Computed values

## Sr3Ni2O5F2 [I4/mmm]
PBE+U results
volume: 13.5 Å³/atom

## rhombohedral NbTaLiNaO6 [R3]
SCAN results
calculated smallest direct gap: 3.740 eV

## MnCoTe2 [Pmma], -2% biaxial strain in the (001) plane
DFT-PBEsol results
longest distance from Te to its first shell of neighbours: 2.682 Å
strain normal to the (001) plane: 1.111 %

## orthorhombic silver copper sulfide (AgCuS) [Pnma]
DFT-PBE results
hole mass (harmonic mean over directions): 0.509 m_e

## Ru2Al9 [P21/c], at 3 GPa
PET-OMat-S (machine-learned potential) results
volume: 16.0 Å³/atom

## cubic ZrAg intermetallic [Pm-3m]
PET-MAD-S 1.6 (machine-learned potential) results
energy relative to the P4/nmm structure: 171.4 meV/atom

## 1T-FeCl2 [P-3m1], -3% biaxial strain in the (0001) plane
rev-vdW-DF2 results
density of states within about 0.2 eV of the Fermi level: 0.713 states/eV per atom
mean Fermi velocity: 1.700 10⁵ m/s
spin polarisation near the Fermi level: -100 %
largest spin moment on one atom: 3.479 μB
energy relative to the unstrained cell: 11.49 meV/atom
mean in-plane stress, positive in tension: -2.984 GPa
lab value: unstrained FeCl2 (rhombohedral, R-3m): ordered moment 4.5 μB (for Fe, neutron diffraction)

## orthorhombic Ga2B2N3P [Pmm2]
rev-vdW-DF2 results
formation energy: 0.04 eV/atom

## copper oxide (CuO), sheet, on the lattice of SnO
DFT-HSE06 results
calculated band gap: 0.00 eV

## Ba4Zr2SnPbO12 [I4/mmm], +2.25% shear strain between [110] and [001]
SevenNet-l3i5 (machine-learned potential) results
energy relative to the unstrained cell: 1.814 meV/atom
shear stress: 1.674 GPa

## cubic Laves phase Cr2Nb, +2% biaxial strain in the (111) plane
DFT-PBE results
volume: 14.2 Å³/atom
lab value: unstrained Cr2Nb (Fd-3m): volume 14.13 Å³/atom (diffraction)

## Ba2LaTaO6 [C2/m], -2% biaxial strain in the (001) plane
RPBE results
remark: doubtful
hole mass (harmonic mean over directions): 2.843 m_e